{"formula": "Sn2Si2Ge3C", "sg": "Cmm2", "xc": "PBEsol", "longitudinal sound velocity vl (polycrystalline) [km s⁻¹]": 4.922, "transverse acoustic velocity vT in polycrystalline form [km s⁻¹]": 2.613, "θD^el [K]": 314.5}
{"formula": "ordered Mg0.5Zn0.5Pt3", "sg": "Fm-3m", "xc": "PET-OMAD-S (machine-learned potential)", "longitudinal sound velocity vl (polycrystalline) [km s⁻¹]": 4.167, "transverse acoustic velocity vT in polycrystalline form [km s⁻¹]": 2.085, "θD^el [K]": 283.9}
{"formula": "BC8 elemental silicon", "case": "4 GPa", "expt.": "Si (Fd-3m) at ambient pressure: longitudinal speed of sound 8.929 km/s (298 K, quasi-isotropic), transverse speed of sound 5.84 km/s; Si (Ia-3) at ambient pressure: Debye temperature 517 K (polycrystal, calorimetric, low-temperature heat capacity)", "xc": "PET-OMAD-S (machine-learned potential)", "longitudinal sound velocity vl (polycrystalline) [km s⁻¹]": 7.091, "transverse acoustic velocity vT in polycrystalline form [km s⁻¹]": 3.037, "θD^el [K]": 395.8}
{"formula": "Cd3In2GaP3Se3", "sg": "Cm", "xc": "PBEsol", "longitudinal sound velocity vl (polycrystalline) [km s⁻¹]": 4.260, "transverse acoustic velocity vT in polycrystalline form [km s⁻¹]": 2.201, "θD^el [K]": 249.0}
{"formula": "Ca4Ga6O13", "sg": "I-43m", "xc": "MACE-MPA-0 (machine-learned potential)", "longitudinal sound velocity vl (polycrystalline) [km s⁻¹]": 5.762, "transverse acoustic velocity vT in polycrystalline form [km s⁻¹]": 2.712, "θD^el [K]": 357.7}
{"formula": "Rb2LaBiTe3S", "sg": "Pm", "xc": "PBEsol", "longitudinal sound velocity vl (polycrystalline) [km s⁻¹]": 3.011, "transverse acoustic velocity vT in polycrystalline form [km s⁻¹]": 1.687, "θD^el [K]": 168.8}
{"formula": "ordered In0.5Al0.5P0.5Sb0.5", "sg": "P2221", "xc": "GAM", "longitudinal sound velocity vl (polycrystalline) [km s⁻¹]": 4.607, "transverse acoustic velocity vT in polycrystalline form [km s⁻¹]": 2.702, "θD^el [K]": 292.6}
{"formula": "NbV4Ge", "sg": "Cmmm", "xc": "HSE06", "longitudinal sound velocity vl (polycrystalline) [km s⁻¹]": 6.158, "transverse acoustic velocity vT in polycrystalline form [km s⁻¹]": 2.791, "θD^el [K]": 388.0}
{"formula": "InGaTe5", "sg": "I-4", "xc": "PBEsol", "longitudinal sound velocity vl (polycrystalline) [km s⁻¹]": 2.665, "transverse acoustic velocity vT in polycrystalline form [km s⁻¹]": 1.664, "θD^el [K]": 172.5}
{"formula": "ScTi2N2", "sg": "Immm", "xc": "PBEsol", "longitudinal sound velocity vl (polycrystalline) [km s⁻¹]": 8.780, "transverse acoustic velocity vT in polycrystalline form [km s⁻¹]": 5.337, "θD^el [K]": 765.1}
{"formula": "Y2PdPtAu2Ag2", "sg": "C222", "xc": "r²SCAN", "longitudinal sound velocity vl (polycrystalline) [km s⁻¹]": 3.676, "transverse acoustic velocity vT in polycrystalline form [km s⁻¹]": 1.690, "θD^el [K]": 213.5}
{"formula": "Ti2VMoN2", "sg": "Imm2", "xc": "PBEsol", "longitudinal sound velocity vl (polycrystalline) [km s⁻¹]": 7.337, "transverse acoustic velocity vT in polycrystalline form [km s⁻¹]": 3.935, "θD^el [K]": 576.5}
{"formula": "RuSn", "sg": "Pm-3m", "xc": "PBEsol", "longitudinal sound velocity vl (polycrystalline) [km s⁻¹]": 5.041, "transverse acoustic velocity vT in polycrystalline form [km s⁻¹]": 2.469, "θD^el [K]": 325.4}
{"formula": "ordered K0.5Rb0.5GaTe2", "sg": "I422", "xc": "PBEsol", "longitudinal sound velocity vl (polycrystalline) [km s⁻¹]": 2.671, "transverse acoustic velocity vT in polycrystalline form [km s⁻¹]": 1.538, "θD^el [K]": 160.1}
{"formula": "HfRuIrAl", "sg": "F-43m", "xc": "PET-OMat-S (machine-learned potential)", "longitudinal sound velocity vl (polycrystalline) [km s⁻¹]": 5.145, "transverse acoustic velocity vT in polycrystalline form [km s⁻¹]": 2.858, "θD^el [K]": 380.3}
{"formula": "AlAsO4", "sg": "F-43m", "xc": "PET-OMat-S (machine-learned potential)", "longitudinal sound velocity vl (polycrystalline) [km s⁻¹]": 8.106, "transverse acoustic velocity vT in polycrystalline form [km s⁻¹]": 3.748, "θD^el [K]": 458.8}
{"formula": "TiV2C2", "sg": "Immm", "xc": "PBEsol", "longitudinal sound velocity vl (polycrystalline) [km s⁻¹]": 8.841, "transverse acoustic velocity vT in polycrystalline form [km s⁻¹]": 5.294, "θD^el [K]": 788.3}
{"formula": "Sc9Ni2Pd", "sg": "Immm", "xc": "PBEsol", "longitudinal sound velocity vl (polycrystalline) [km s⁻¹]": 5.373, "transverse acoustic velocity vT in polycrystalline form [km s⁻¹]": 3.065, "θD^el [K]": 376.0}
{"formula": "MgZr3O", "sg": "Pm-3m", "xc": "HSE06", "longitudinal sound velocity vl (polycrystalline) [km s⁻¹]": 5.139, "transverse acoustic velocity vT in polycrystalline form [km s⁻¹]": 1.846, "θD^el [K]": 237.8}
{"formula": "K4H4Te3S", "sg": "P1", "xc": "PBEsol", "longitudinal sound velocity vl (polycrystalline) [km s⁻¹]": 2.742, "transverse acoustic velocity vT in polycrystalline form [km s⁻¹]": 1.389, "θD^el [K]": 156.0}
{"formula": "Sn3GeSi2", "sg": "P-1", "xc": "PET-MAD-S 1.6 (machine-learned potential)", "longitudinal sound velocity vl (polycrystalline) [km s⁻¹]": 4.475, "transverse acoustic velocity vT in polycrystalline form [km s⁻¹]": 2.540, "θD^el [K]": 278.8}
{"formula": "Cu3AsSe4", "sg": "P-43m", "expt.": "Cu3AsSe4 (I-42m): longitudinal speed of sound 3.5 km/s (298 K, ultrasound), transverse speed of sound 2.1 km/s (298 K, ultrasound); Cu3AsSe4 (sphalerite, F-43m): Debye temperature 169 K", "xc": "PET-OMAD-S (machine-learned potential)", "longitudinal sound velocity vl (polycrystalline) [km s⁻¹]": 4.057, "transverse acoustic velocity vT in polycrystalline form [km s⁻¹]": 1.788, "θD^el [K]": 217.9}
{"formula": "ordered Ba3.5Ca0.5Cd", "sg": "P1", "xc": "PBEsol", "longitudinal sound velocity vl (polycrystalline) [km s⁻¹]": 2.348, "transverse acoustic velocity vT in polycrystalline form [km s⁻¹]": 1.393, "θD^el [K]": 127.5}
{"formula": "AlSbAs2", "sg": "Cm", "xc": "PBEsol", "longitudinal sound velocity vl (polycrystalline) [km s⁻¹]": 4.609, "transverse acoustic velocity vT in polycrystalline form [km s⁻¹]": 2.606, "θD^el [K]": 308.1}
{"formula": "Ga5AlP4Sb2", "sg": "Pmm2", "xc": "PBEsol", "longitudinal sound velocity vl (polycrystalline) [km s⁻¹]": 5.327, "transverse acoustic velocity vT in polycrystalline form [km s⁻¹]": 3.070, "θD^el [K]": 358.4}
{"formula": "wurtzite aluminium arsenide", "sg": "P63mc", "expt.": "AlAs (F-43m): longitudinal speed of sound 5.7 km/s (approximate, derived from GaAs/AlAs superlattice line frequencies with elastic model, along growth axis, Raman folded acoustic phonons); AlAs (cubic, F-43m): Debye temperature 417 K (300 K)", "xc": "PBEsol", "longitudinal sound velocity vl (polycrystalline) [km s⁻¹]": 5.770, "transverse acoustic velocity vT in polycrystalline form [km s⁻¹]": 3.207, "θD^el [K]": 374.4}
{"formula": "IrGe2", "sg": "Fm-3m", "xc": "MACE-MPA-0 (machine-learned potential)", "longitudinal sound velocity vl (polycrystalline) [km s⁻¹]": 4.152, "transverse acoustic velocity vT in polycrystalline form [km s⁻¹]": 1.549, "θD^el [K]": 201.6}
{"formula": "La4SeS3Po2", "sg": "Cm", "xc": "r²SCAN", "longitudinal sound velocity vl (polycrystalline) [km s⁻¹]": 3.714, "transverse acoustic velocity vT in polycrystalline form [km s⁻¹]": 1.922, "θD^el [K]": 201.7}
{"formula": "MgHgZn2TeSe3", "sg": "Cm", "xc": "PBEsol", "longitudinal sound velocity vl (polycrystalline) [km s⁻¹]": 3.696, "transverse acoustic velocity vT in polycrystalline form [km s⁻¹]": 1.833, "θD^el [K]": 206.3}
{"formula": "NbMoAl", "sg": "Imma", "xc": "PBEsol", "longitudinal sound velocity vl (polycrystalline) [km s⁻¹]": 6.357, "transverse acoustic velocity vT in polycrystalline form [km s⁻¹]": 3.304, "θD^el [K]": 435.9}
{"formula": "Hf5NbAu2", "sg": "P-4m2", "xc": "PBEsol", "longitudinal sound velocity vl (polycrystalline) [km s⁻¹]": 4.115, "transverse acoustic velocity vT in polycrystalline form [km s⁻¹]": 2.267, "θD^el [K]": 281.0}
{"formula": "HfTi2Fe6Sn3", "sg": "Immm", "xc": "PBEsol", "longitudinal sound velocity vl (polycrystalline) [km s⁻¹]": 6.052, "transverse acoustic velocity vT in polycrystalline form [km s⁻¹]": 3.457, "θD^el [K]": 478.7}